Calculated properties

Formula  Symmetry  Case  experiment  Theory  Remark  Result
tetragonal YNbO4  I41/a  -  YNbO4 (C2/c): optical gap 4.3 eV (luminescence excitation spectrum)  DD-r²SCANH  -  calculated largest Eg near the Fermi energy 6.494 eV; calculated ε(lowest unoccupied) − ε(highest occupied) 6.494 eV
trigonal Sr₂TeBr₂  P3̄m1, No. 164  substitutional sulfur impurity at the bromine site (SBr), 1/12 substitution  -  r²SCAN+D3(BJ)  doubtful: the moment doesn't fit the electron count, so bands are partly filled on this k-mesh  calculated largest Eg near the Fermi energy 3.367 eV; calculated ε(lowest unoccupied) − ε(highest occupied) 0.000 eV
Cd5ZnSe2Te4  P3m1  neutral Se vacancy (site 1 of 2), 48-atom cell  -  GGA-PBEsol  -  calculated largest Eg near the Fermi energy 0.487 eV; calculated ε(lowest unoccupied) − ε(highest occupied) 0.487 eV
ferroelectric LiNbO3  R3c  Si substituting for Li, 12.5% Si  undoped LiNbO3 (R3c): optical gap 3.78 eV (single crystal, indirect, non-reduced crystal, optical absorption)  HSE  -  calculated largest Eg near the Fermi energy 3.420 eV; calculated ε(lowest unoccupied) − ε(highest occupied) 1.034 eV; net μ_spin per cell 3 μ_B; maximum local spin moment 0.427 μ_B
BeZnS2  P-4m2  P substituting for S, 1 in 16  -  GGA-PBEsol  doubtful: the moment doesn't fit the electron count, so bands are partly filled on this k-mesh  calculated largest Eg near the Fermi energy 2.218 eV; calculated ε(lowest unoccupied) − ε(highest occupied) 0.000 eV
orthorhombic ordered In₀.₅Ga₀.₅As  Pmm2, No. 25  neutral gallium vacancy defect (VGa) (site 1 of 2), 24-atom simulation cell  undoped In0.5Ga0.5As (alloy, F-43m): band gap 0.81 eV  r²SCAN+D3(BJ)-ATM  -  calculated largest Eg near the Fermi energy 0.233 eV; calculated ε(lowest unoccupied) − ε(highest occupied) 0.000 eV
AcPtI  -  two-dimensional structure  -  HSE  -  calculated largest Eg near the Fermi energy 0.967 eV; calculated ε(lowest unoccupied) − ε(highest occupied) 0.967 eV
rhombohedral Rb₂CdSe₂O₆  R3̄m, No. 166  substitutional bismuth impurity at the selenium site (BiSe), 1/6 substitution  undoped Rb2CdSe2O6 (R-3m): band gap 4.75 eV (powder, UV-vis diffuse reflectance)  HSE  -  calculated largest Eg near the Fermi energy 3.405 eV; calculated ε(lowest unoccupied) − ε(highest occupied) 1.592 eV; net μ_spin per cell 1 μ_B; maximum local spin moment 0.243 μ_B
B-Ta₂O₅  -  neutral oxygen vacancy defect (VO) (site 3 of 3), 28-atom simulation cell  undoped Ta2O5 (phase not stated): band gap 4.0 eV (approximate)  r²SCAN  -  calculated largest Eg near the Fermi energy 2.195 eV; calculated ε(lowest unoccupied) − ε(highest occupied) 0.755 eV
monoclinic Pb₆SnSe₄Te₃  Cm, No. 8  neutral selenium vacancy defect (VSe) (site 2 of 4), 42-atom simulation cell  -  SOGGA11-X  doubtful  calculated largest Eg near the Fermi energy 1.598 eV
monoclinic Sc₄InAlN₆  Pm, No. 6  -  -  r²SCAN  -  calculated largest Eg near the Fermi energy 1.273 eV; calculated ε(lowest unoccupied) − ε(highest occupied) 1.273 eV
juangodoyite Na₂CuC₂O₆  -  substitutional lithium impurity at the sodium site (LiNa), 1/8 substitution  -  DSH  doubtful  calculated largest Eg near the Fermi energy 8.104 eV
monoclinic Al₃PSb₂  Pm, No. 6  substitutional arsenic impurity at the antimony site (AsSb) (site 4 of 4), 1/16 substitution  -  HSE  -  calculated largest Eg near the Fermi energy 1.306 eV; calculated ε(lowest unoccupied) − ε(highest occupied) 1.306 eV
BeO  P42/mnm  Pt substituting for Be, 12.5% Pt  undoped BeO (P63mc): band gap 10.6 eV  rev-vdW-DF2  -  calculated largest Eg near the Fermi energy 1.775 eV; calculated ε(lowest unoccupied) − ε(highest occupied) 0.060 eV
rhombohedral Ba₂La₂ZnW₂O₁₂  R3̄, No. 148  neutral interstitial lanthanum (Laᵢ), 38-atom simulation cell  undoped Ba2La2ZnW2O12 (R-3): band gap 3.75 eV (powder, diffuse reflectance)  HSE  -  calculated largest Eg near the Fermi energy 2.471 eV; calculated ε(lowest unoccupied) − ε(highest occupied) 1.129 eV; net μ_spin per cell 1 μ_B; maximum local spin moment 0.269 μ_B
rhombohedral Ba₃FeO₄  R3̄c, No. 167  substitutional gallium impurity at the iron site (GaFe), 1/4 substitution  -  DD-r²SCANH  -  calculated largest Eg near the Fermi energy 2.181 eV; calculated ε(lowest unoccupied) − ε(highest occupied) 0.779 eV; maximum local spin moment 3.381 μ_B
BaMgH4  Cmcm  Ga substituting for Mg, 1 in 8  -  revTPSS  -  calculated largest Eg near the Fermi energy 2.170 eV; calculated ε(lowest unoccupied) − ε(highest occupied) 0.000 eV
rhombohedral In₆TeO₁₂  R3̄, No. 148  -  -  HSE  -  calculated largest Eg near the Fermi energy 2.846 eV; calculated ε(lowest unoccupied) − ε(highest occupied) 2.846 eV
tetragonal Li₂PbGeSe₄  I4̄2m, No. 121  neutral lead antisite on the selenium site (PbSe), 32-atom simulation cell  -  DFT-LDA  -  calculated largest Eg near the Fermi energy 0.219 eV; calculated ε(lowest unoccupied) − ε(highest occupied) 0.219 eV
Mg2TiO4  Pbam  Nb substituting for Ti, 1 in 4  -  r²SCAN+D3(BJ)  -  calculated largest Eg near the Fermi energy 2.594 eV; calculated ε(lowest unoccupied) − ε(highest occupied) 0.000 eV
orthorhombic IrPTe  Pbca, No. 61  substitutional arsenic impurity at the phosphorus site (AsP), 1/8 substitution  -  r²SCAN0  -  calculated largest Eg near the Fermi energy 2.294 eV; calculated ε(lowest unoccupied) − ε(highest occupied) 2.294 eV
chalcopyrite ZnGeAs₂  -  substitutional silicon impurity at the germanium site (SiGe), 1/10 substitution  undoped ZnGeAs2 (I-42d): band gap 1.15 eV  HISS  -  calculated largest Eg near the Fermi energy 1.602 eV; calculated ε(lowest unoccupied) − ε(highest occupied) 1.602 eV
chalcopyrite CdSiAs₂  I4̄2d, No. 122  -  band gap 1.6 eV  r²SCAN  -  calculated largest Eg near the Fermi energy 1.083 eV; calculated ε(lowest unoccupied) − ε(highest occupied) 1.083 eV
stibnite Sb₂S₃  -  substitutional manganese impurity at the antimony site (MnSb) (5-fold site), 1/16 substitution  undoped Sb2S3 (orthorhombic stibnite, Pnma): band gap 1.7 eV (single crystal, optical absorption)  vdW-DF-cx  doubtful  calculated largest Eg near the Fermi energy 0.383 eV